DFT results

According to DFT (r2SCAN), the tin lead silicide Sn$_{2}$Pb$_{3}$Si$_{3}$ in P3m1 has a N(E) within ~0.2 eV of E$_{F}$ of 0.124 states/eV per atom. At the PET-MAD-S 1.6 (machine-learned potential) level, the indium gallium arsenide InGa$_{5}$As$_{6}$ in P31m shows a volume per atom of 23.7 Å^3/atom. According to GLLB-SC, Hf2ZrSnS8 in P-42m (at 5 GPa) has a m$_{e}$* of 0.40 m_0. According to r2SCAN+D3(BJ), ordered In$_{0.5}$Ga$_{0.5}$Te in P$\bar{6}$m2 has a calculated lowest direct band-gap energy E$_{dir}$ of 0.716 eV. According to SCAN, the strontium hafnium zirconium oxide Sr$_{3}$Hf$_{2}$ZrO$_{9}$ in P4/mmm (+3% biaxial strain in the (001) plane) has a calculated lowest direct band-gap energy E$_{dir}$ of 4.109 eV. At the PBE+D3(BJ) level, 1T-hafnium disulfide in P$\bar{3}$m1 (-1.5% biaxial strain in the (0001) plane, other dimensions held) shows a calculated VBM–CBM gap of 0.74 eV. Measurements on unstrained HfS2 (1T octahedral layered, P-3m1) find a band gap of 1.96 eV. At the DFT (PBEsol) level, tin dioxide (SnO$_{2}$) in I4$_{1}$/amd (on the lattice of TiO2) shows a mean distance to the closest neighbouring atom of 1.922 Å and an average nearest-neighbor distance at the 6-coordinate Sn site of 1.956 Å. At the PET-OMat-S (machine-learned potential) level, the Eu-Y-Ru-Al compound EuYRu$_{4}$Al$_{6}$ in P6/mmm shows a volume per atom of 17.6 Å^3/atom. At the DFT (PBE) level, the Pt-Fe compound PtFe$_{3}$ in P4/mmm (remark: doubtful) shows a mean carrier speed at the Fermi energy of 2.534 10⁵ m/s. According to LDA+SOC, an atomically thin sheet of ordered ReS1.5Se0.5 has a N(E) within ~0.2 eV of E$_{F}$ of 0.249 states/eV per atom. At the DFT (PBEsol) level, the hafnium molybdenum niobium nitride HfMoNbN$_{3}$ in Imm2 (at 16 GPa) shows a volume per atom of 10.2 Å^3/atom. At the PBEsol0 level, La2LuAlO6 in P-6m2 shows a calculated lowest direct band-gap energy E$_{dir}$ of 5.729 eV.